Computed values

1. In2AlSb3 (No. 20): PET-OMAD-S+D3(BJ) (machine-learned potential) bulk modulus 49 GPa
2. TaMoSe2Te2 (P-6m2): WC density of states within about 0.2 eV of the Fermi level 0.784 states/eV per atom
3. Y2O3 (No. 60): DFT (PBEsol) density 5.421 g/cm³, mean distance to the nearest neighbour 2.223 Å, lattice constant a 8.274 Å, lattice constant b 5.730 Å, lattice constant c 5.837 Å, mean distance from the Y site to its 6 nearest neighbours 2.282 Å; vs experiment: Y2O3 (cubic, Ia-3): density = 5 g/cm³ (theoretical density, X-ray and pycnometer)
4. Ga2AlAs3 (No. 44), +1.6% uniaxial strain along [010]: DFT (PBE) calculated smallest direct gap 0.577 eV
5. ZnSnO3 (C2/m), +1.5% uniaxial strain along [001]: DFT (LDA) volume 12.0 Å³/atom
6. Mn2Fe2PdNi3 (No. 99), +1.5% uniaxial strain along [001]: DFT (PBEsol) net magnetic moment 1.83 μB/atom
7. Ba3ZrSn2O9 (No. 164): PBE0 calculated band gap 4.83 eV
8. MnFeCo3Pt3 (No. 47): r2SCAN+rVV10 density of states within about 0.2 eV of the Fermi level 0.729 states/eV per atom, spin polarisation near the Fermi level -37.27 %, largest spin moment on one atom 3.398 μB
9. Ta2P3 (No. 62): LAK density of states within about 0.4 eV of the Fermi level 0.390 states/eV per atom
10. SiO2 (P6222), +3% biaxial strain in the (0001) plane: DFT (PBEsol) energy relative to the unstrained cell 10.81 meV/atom, mean in-plane stress, positive in tension 4.233 GPa
11. Ge5Si (I-4m2): CHGNet 0.3.0 (machine-learned potential) volume 23.3 Å³/atom
12. TaN (No. 194): PET-OMAD-S (machine-learned potential) volume 10.4 Å³/atom; vs experiment: volume = 9.89 Å³/atom (diffraction)
13. BiIr2NbS8 (No. 31): PET-MAD-S 1.6+D3(BJ) (machine-learned potential) (remark: without LO-TO splitting) highest zone-center phonon frequency 395 cm-1
14. Ga3AsSb2 (Imm2): RPBE volume 29.4 Å³/atom
15. SnO2 (No. 137), on the lattice of ZrO2: HSE03 calculated smallest direct gap 2.486 eV; vs experiment: unstrained SnO2 (rutile, P42/mnm): band gap = 3.6 eV (single crystal)
16. cubic ZrP: DFT (r2SCAN) lattice constant a 5.290 Å, density 5.482 g/cm³, mean distance to the nearest neighbour 2.645 Å, shortest distance from P to its first shell of neighbours 2.645 Å, longest distance from P to its first shell of neighbours 2.645 Å; vs experiment: a = 5.27 Å (NaCl type), density = 5.43 g/cm³ (α, X-ray)
17. 1T-ZrSe2: r2SCAN+rVV10 volume 25.7 Å³/atom
18. TaNbMo2Al12 (Pmmm), -2.4% uniaxial strain along [100]: MACE-MPA-0 (machine-learned potential) energy relative to the unstrained cell 3.392 meV/atom, uniaxial stress, positive in tension -2.952 GPa
19. NbMo (No. 65), +3% biaxial strain in the (100) plane, other dimensions held: DFT (PBEsol) density of states within about 0.2 eV of the Fermi level 0.693 states/eV per atom, mean Fermi velocity 6.943 10⁵ m/s, energy relative to the unstrained cell 44.47 meV/atom, mean in-plane stress, positive in tension 14.22 GPa
20. Lu3LaB (No. 221): DFT (LDA) lowest optical phonon at the zone centre (negative if imaginary) 52.70 cm⁻¹
21. Sn4S7Se (R3m), +1.5% uniaxial strain along [1-100], other dimensions held: DFT (PBE) energy relative to the unstrained cell 1.141 meV/atom, uniaxial stress, positive in tension 1.043 GPa
22. WVAs2Cl2 (No. 187), at 4 GPa: DFT (LDA) calculated band gap 0.00 eV
23. Ca2PBr (No. 187): DFT (r2SCAN) formation energy -1.60 eV/atom
24. alpha-MnS (Fm-3m): DFT (r2SCAN) (remark: not the ground state) formation energy -1.05 eV/atom; vs experiment: formation enthalpy = -1.11 eV/atom (298 K, thermochemical tables)